## C<sub>4</sub>H<sub>12</sub>P<sub>10</sub>S<sub>8</sub> (#2), P = 2 GPa
r²SCAN+rVV10 results
V/N: 14.6 A^3/atom

## Cd<sub>2</sub>Mg<sub>3</sub>Te<sub>6</sub>Zn (#115)
PET-OMAD-S (machine-learned potential) results
V/N: 32.7 A^3/atom

## AuCl<sub>3</sub> (#14), under biaxial strain of +1% in the (001) plane
HSE06+D3 results
a-axis length: 6.777 Å
unit-cell parameter b: 11.37 Å
c lattice constant: 6.570 Å
crystal density: 4.387 g/cm^3
mean distance to the closest neighbouring atom: 2.267 Å
shortest Au–X distance (X in the first shell): 2.241 Å
experimental value: AuCl3 (P21/c): a = 6.57, b = 11.04, c = 6.44 Å (X-ray cell quoted from Acta Cryst. 11, on the paper's own axes); unstrained AuCl3 (P21/c): density 4.7 g/cm³

## B1 LaS
MACE-MPA-0 (machine-learned potential) results
V/N: 25.4 A^3/atom
experimental value: volume 25.08 Å³/atom (diffraction)